rhombohedral Al3MoO6 (No. 146) | r2SCAN+U | bulk modulus 234 GPa
tetragonal BeGeLi2O4 (No. 82) | r2SCAN+rVV10 | bulk modulus 113 GPa
Zr4CoPd4Pb4 (P-43m) | r²SCAN | bulk modulus 120 GPa
cubic GaMn3V4 (No. 229) | r²SCAN | bulk modulus 101 GPa
Ga27As25N2 (P1) | r²SCAN | bulk modulus 76 GPa
L12 Ni3Pd (No. 221) | r²SCAN | bulk modulus 206 GPa
orthorhombic MnO4Ti (No. 31) | r2SCAN+U | bulk modulus 237 GPa
tetragonal AgS2Sb (No. 91) | r²SCAN | bulk modulus 45 GPa
monoclinic Cl8Gd4H3Li (No. 6) | r²SCAN | bulk modulus 29 GPa
monoclinic AgAl2CuS4 (No. 7) | r²SCAN | bulk modulus 78 GPa
orthorhombic CaCl2 (No. 58) | r²SCAN | bulk modulus 24 GPa
rhombohedral HfPt6Y (No. 166) | r²SCAN | bulk modulus 213 GPa
tetragonal AsCoLa2N3Ti (No. 129) | r²SCAN | bulk modulus 126 GPa
monoclinic GeSn2 (No. 12) | r²SCAN | bulk modulus 50 GPa
xenotime YPO4 (I41/amd) | r2SCAN+rVV10 | bulk modulus 156 GPa [measured: bulk modulus 132 GPa (zircon, ultrasound)]
MgV3O7 (Pnma) | r2SCAN+U | bulk modulus 80 GPa
monoclinic AsNi3O8V (No. 12) | r2SCAN+U | bulk modulus 147 GPa
trigonal Bi2O3 (No. 164) | r²SCAN | bulk modulus 128 GPa [measured: Bi2O3 (alpha, monoclinic, P21/c): bulk modulus 85.4 GPa (powder, 300 K, high-pressure synchrotron XRD)]
hexagonal CsFe2O4 (No. 182) | r2SCAN+U | bulk modulus 46 GPa
monoclinic N27Sc10Ti13 (No. 12) | r²SCAN | bulk modulus 205 GPa
tetragonal BaSb2Ti2 (No. 139) | r²SCAN | bulk modulus 44 GPa
monoclinic Ba2Fe2MnO11ScSm2 (No. 4) | r²SCAN | bulk modulus 139 GPa
hexagonal CGa2Mo2 (No. 194) | r²SCAN | bulk modulus 166 GPa [measured: bulk modulus 139 GPa (synchrotron X-ray diffraction in a diamond anvil cell)]
Cs2ZrMoO6 (Fm-3m) | r²SCAN | bulk modulus 164 GPa
hexagonal Cr5Si3 (No. 193) | r²SCAN | bulk modulus 160 GPa
orthorhombic Cs2Se3Ti (No. 63) | r²SCAN | bulk modulus 22 GPa
monoclinic FeNaO3Zn (No. 9) | r²SCAN | bulk modulus 99 GPa
monoclinic CoGaO5Sr2 (No. 9) | r2SCAN+U | bulk modulus 117 GPa
tetragonal ordered Hg0.5Cd0.5SiP2 (No. 82) | r2SCAN+rVV10 | bulk modulus 87 GPa
hexagonal Mn6N9Na (No. 189) | r²SCAN | bulk modulus 68 GPa
orthorhombic Cd3Cs2Te4 (No. 72) | r2SCAN+rVV10 | bulk modulus 20 GPa
monoclinic CrNaRbSe2 (No. 11) | r2SCAN+rVV10 | bulk modulus 27 GPa